Simulation summary

crystal  space group  system  functional  remark  result  experiment
rhombohedral YTiO3  R3c  -  DFT-PBE  -  N(E) within ~0.4 eV of E_F 0.417 states/eV per atom; maximum atom-resolved spin moment 0.717 μB; alloy formation enthalpy from the R-3c parent compounds Y2O3 and Ti2O3 36.51 meV/atom  YTiO3 (Pnma): ordered moment = 0.753 μB (for Ti, the component along the 7.6 Å axis, at 2 K, by neutron diffraction, on a powder)
rhombohedral PdAu  R-3m  Pt_Au, site fraction 1/16  MACE-MPA-0 (machine-learned potential)  -  substitution energy 0.21 eV  -
cubic AuBi2  Fm-3m  (111) slab, 8.2 Å slab  r2SCAN+D4  doubtful: it includes the strain energy of another functional's geometry  surface energy 0.59 J/m2  -
wurtzite InN  P6_3mc  (10-10) slab, 12.4 Å slab  DFT-HSE06  -  CBM depth below vacuum 4.79 eV  InN (P63mc): electron affinity = 5.8 eV
trigonal WSSe  P-3m1  sheet, thickness of 2 layers  HSE06@PBE  -  CBM depth below vacuum 3.10 eV  -
monoclinic AlBN2  Cm  -  DFT-PBEsol  -  volume 8.6 Å3/atom  -
tetragonal MgYAuPb  I-4m2  neutral Au_Pb, biaxially strained by -1% in the (001) plane, supercell of 32 atoms, pure-element chemical potentials  PET-OMat-S (machine-learned potential)  -  E_f -1.16 eV  -
rhombohedral Bi2Te2S  R-3m  sheet, thickness of 2 layers  PBE0@PBE  -  CBM depth below vacuum 4.19 eV  -
Al3P2As  Cm  -  PET-MAD-S 1.6+D3(BJ) (machine-learned potential)  -  bulk modulus K 79 GPa  -
rock-salt RbCl  -  (001) slab, 10.0 Å slab  DFT-r2SCAN  -  average nearest-neighbor distance 3.284 Å; film thickness (nucleus to nucleus) 6.578 Å; shortest interatomic contact 3.279 Å  -
trigonal ordered Ga0.25Al0.75N  P3m1  at a (0001) biaxial strain of +3%  DFT-PBEsol  -  lattice parameter along the a axis 3.224 Å; lattice constant c 9.912 Å  -
CdO  Fm-3m  -  PBE+D3(BJ)  doubtful: it includes the strain energy of another functional's geometry  E_form -1.08 eV per atom  formation enthalpy = -258.2 kJ/mol (fcc, 298 K)
ScInGa2O6  R3  -  DFT-PBEsol  -  calculated widest DOS gap near the Fermi level E_F 2.826 eV; calculated energy gap between occupied and unoccupied states 2.826 eV  -
FeNbTe3  P21/m  -  PBE+D3(BJ)  -  E_form -0.29 eV per atom  -
trigonal FeCoNi  P3m1  -  PW91  -  N(E) within ~0.2 eV of E_F 1.179 states/eV per atom; average Fermi velocity 2.508 10⁵ m/s; spin polarisation in the vicinity of the Fermi level -74.16 %; maximum atom-resolved spin moment 2.589 μB  -
monoclinic AgCuS2  P2_1/c  (010) slab, 4.8 Å slab  DFT-PBE  -  N(E) within ~0.2 eV of E_F 0.706 states/eV per atom  -
monoclinic BiSbSeTe2  C2/m  sheet, 1L  rev-vdW-DF2  -  CBM depth below vacuum 4.64 eV  -
trigonal Ta6CN2  P-31m  neutral Vac_N, 27-atom simulation cell  DFT-PBE  -  N(E) within ~0.4 eV of E_F 0.452 states/eV per atom  -
monoclinic AuAlAsBr  Cc  (010) slab, 22.8 Å slab  DFT-PBEsol  -  average nearest-neighbor distance 2.436 Å; film thickness (nucleus to nucleus) 22.34 Å; shortest interatomic contact 2.351 Å  -
rhombohedral GaBAsSb  R3m  (11-20) slab, 3.8 Å slab  WC  -  CBM depth below vacuum 3.86 eV  -
2H-TaS2  P63/mmc  sheet, 2 layers  optB88-vdW  -  N(E) within ~0.2 eV of E_F 0.766 states/eV per atom  -
Sc2Ge2S5  P-3m1  -  DFT (LDA)  doubtful: it includes the strain energy of another functional's geometry  E_form -1.25 eV per atom  -
α-WSi2  -  Mo_W, (001)-oriented, in-plane biaxial strain of -3.6%, 1 of 9 sites doped  DFT (LDA)  doubtful: it includes the strain energy of another functional's geometry  substitution energy -0.50 eV  -
cubic LiLu4AlSe8  F-43m  neutral Vac_Se (next to 1 Al), 28-site supercell, all Δμ = 0 relative to the elemental phases  DFT-PBEsol  -  E_f 3.57 eV  -